DFT results

Task: estimate the DFT (PBEsol) result for BeBiO3 in R3.
Answer: formation energy per atom -1.39 eV atom⁻¹

Q: What does r²SCAN+D3(BJ) give for Hf2ZrSnSe8 in P3m1 (+1.2% shear strain between [11-20] and [0001])?
A: The wavenumber of the lowest-lying optical phonon at the Brillouin zone centre (negative if imaginary) is 14.14 cm^-1.

Task: estimate the DFT (r2SCAN) result for Ca2PF in Pmmn, no. 59 (under biaxial strain of +1% in the (001) plane) (remark: without LO-TO splitting).
Answer: maximum zone-center phonon frequency (no LO-TO splitting) 338 cm^-1

Q: What does DFT (r2SCAN) give for Ba2PtAu in Amm2, no. 38 (constrained to the Ca2PtAu lattice)?
A: The average nearest-neighbor distance is 2.902 Å and the ⟨d⟩ from the Ba site to its 7 NNs is 3.071 Å.

Q: What does DFT (r2SCAN) give for InAl3N4 in R3m, no. 160 (under biaxial strain of +2.4% in the (0001) plane)?
A: The E_strained − E_unstrained is 16.47 meV per atom and the average in-plane stress (tensile positive) is 9.277 GPa.

Q: What does DD-RSH-CAM give for Sr3CaS4 in Pm-3m, no. 221?
A: The theoretical energy gap is 4.25 eV.

Task: estimate the r²SCAN+D3(BJ)-ATM result for shcherbinaite (vanadium(V) oxide) (+0.75% [010]/[100] shear strain).
Answer: ε(0) 17.3
Experimentally, unstrained V2O5 (Pmmn) has a static permittivity of 14.

Q: What does DFT (PBEsol) give for PbMgC2O6 in R-3, no. 148 (remark: doubtful)?
A: The conduction-band effective mass is 1.26 mₑ.

Task: estimate the DFT (PBEsol) result for LiYS2 in P-3m1, no. 164.
Answer: wavenumber of the lowest-lying optical phonon at the Brillouin zone centre (negative if imaginary) 105.6 cm^-1, direction-averaged optical dielectric constant 6.250, long-wavelength refractive index n∞ averaged over polarisation directions 2.500 and signed birefringence (nε − nω) -0.260

Task: estimate the SevenNet-l3i5 (machine-learned potential) result for τ-manganese aluminum (under biaxial strain of -0.8% in the (110) plane).
Answer: average volume per atom 13.1 Å³/atom

Task: estimate the N12 result for Mg2Cd4TeSSe4 in C2/m, no. 12 (under biaxial strain of -0.75% in the (001) plane) (remark: without LO-TO splitting).
Answer: maximum zone-center phonon frequency (no LO-TO splitting) 234 cm^-1

Task: estimate the hybrid DFT (HSE06) result for Ga3AlN4 in R3m (+0.8% uniaxial strain along [11-20]).
Answer: a 3.157 Å, unit-cell parameter c 30.91 Å, theoretical density 5.428 g cm⁻³, average nearest-neighbor distance 1.923 Å, smallest first-neighbour distance of gallium 1.938 Å and longest Ga–X distance (X = first-shell neighbor) 1.959 Å

Q: What does MACE-MPA-0 (machine-learned potential) give for LuAuSi in P63mc, no. 186?
A: The VRH shear modulus G is 50.30 GPa, the Young's modulus (Voigt–Reuss–Hill average) is 128.6 GPa, the second-order elastic constant C11 is 173.5 GPa, the second-order elastic constant C12 is 88.65 GPa, the second-order elastic constant C13 is 66.20 GPa and the second-order elastic constant C33 is 112.2 GPa.

Q: What does hybrid DFT (HSE06) give for CuScS2 in I-42d, no. 122 (+3.38% [001]/[110] shear strain)?
A: The theoretical direct band gap is 2.439 eV.
Experiment gives unstrained CuScS2 (P3m1) a smallest direct gap of 2.3 eV (optical absorption).

Q: What does DFT (PBEsol) give for Zn3CdP8 in P1?
A: The formation energy per atom is -0.21 eV atom⁻¹.

Task: estimate the SevenNet-0 (machine-learned potential) result for NbRu7 in P-6m2, no. 187 (remark: without LO-TO splitting).
Answer: maximum zone-center phonon frequency (no LO-TO splitting) 230 cm^-1

Task: estimate the DFT (PBEsol) result for BaLuO2Cl in P4mm, no. 99.
Answer: theoretical direct band gap 3.440 eV

Q: What does Tersoff (force field) give for 21R-silicon carbide (+3.6% axial strain in the [1-100] direction)?
A: The E_strained − E_unstrained is 18.25 meV per atom and the uniaxial tensile stress (negative in compression) is 15.60 GPa.

Q: What does HSE03 give for ZnPd2Cu in Fm-3m, no. 225?
A: The average volume per atom is 13.8 Å³/atom.

Task: estimate the hybrid DFT (HSE06) result for lithium peroxide in P42/mnm, no. 136 (+1.6% axial strain in the [100] direction) (remark: without LO-TO splitting).
Answer: maximum zone-center phonon frequency (no LO-TO splitting) 941 cm^-1
In experiments on unstrained LiO (P63/mmc), the highest zone-centre phonon is 788 cm⁻¹ (powder, Raman).

Task: estimate the r²SCAN-L result for ZrHf2B6 in P6/mmm, no. 191.
Answer: formation energy per atom -1.00 eV atom⁻¹

Q: What does MACE-MPA-0 (machine-learned potential) give for AgBi3O6 in P2/m, no. 10?
A: The average volume per atom is 16.0 Å³/atom.

Q: What does DFT (r2SCAN) give for Sr2CdH6 in Fm-3m, no. 225?
A: The hole effective mass mh* harmonically averaged over directions is 0.316 mₑ.

Task: estimate the hybrid DFT (HSE06) result for B2 rhodium aluminide in Pm-3m, no. 221 (+2% [110] uniaxial strain, lateral dimensions fixed) (remark: without LO-TO splitting).
Answer: maximum zone-center phonon frequency (no LO-TO splitting) 285 cm^-1

Q: What does DFT (PBEsol) give for V3Ru in Cmcm, no. 63 (constrained to the Ti3Ru lattice)?
A: The EPC constant λ is 0.319 and the electron mean free path at 300 K is 7.407 nm.

Task: estimate the HSEsol result for Pd3FeAg2 in P4/mmm, no. 123.
Answer: average volume per atom 15.0 Å³/atom

Q: What does DFT (r2SCAN) give for MgLaCu2 in R-3m, no. 166?
A: The theoretical density is 5.764 g cm⁻³, the average nearest-neighbor distance is 2.726 Å, the a is 4.544 Å, the unit-cell parameter c is 14.03 Å and the ⟨d⟩ from the Cu site to its 10 NNs is 2.896 Å.

Task: estimate the DFT (r2SCAN) result for NbRh2Zn in I4/mmm, no. 139.
Answer: basal-plane resistivity due to electron-phonon scattering at 300 K 32.80 μΩ-cm, phonon-limited electrical resistivity ρc at 300 K 6.731 μΩ-cm, EPC constant λ 0.266 and electron mean free path at 300 K 10.86 nm

Q: What does DFT (LDA) give for CdGaAsSe in R3m, no. 160 (constrained to the CdInAsSe lattice) (remark: without LO-TO splitting)?
A: The maximum zone-center phonon frequency (no LO-TO splitting) is 214 cm^-1.

Task: estimate the DFT (PBEsol) result for Ga5AlAs6 in P31m.
Answer: wavenumber of the lowest-lying optical phonon at the Brillouin zone centre (negative if imaginary) 55.98 cm^-1, κl,avg (300 K) 25.60 W/m-K, κL perpendicular to c at 300 K 25.40 W/m-K, phonon thermal conductivity along the c-axis at 300 K 25.99 W/m-K and isotropic average of the lattice thermal conductivity tensor at 300 K in the absence of isotopic disorder 25.91 W/m-K

Task: estimate the hybrid DFT (HSE06) result for Ca4SSe3 in Pmmm, no. 47.
Answer: theoretical direct band gap 3.050 eV

Q: What does DFT (PBEsol) give for Mg2Hg2TeSe3 in Fmm2?
A: The hole effective mass mh* harmonically averaged over directions is 0.175 mₑ, the VRH shear modulus G is 13.80 GPa, the Young's modulus (Voigt–Reuss–Hill average) is 37.64 GPa, the maximum phonon frequency at Γ (simulation cell) is 275.7 cm^-1, the excess enthalpy over a mechanical mixture of P-4m2 MgHgTe2 and P-4m2 MgHgSe2 is 6.232 meV per atom and the VRH Poisson's ratio is 0.363.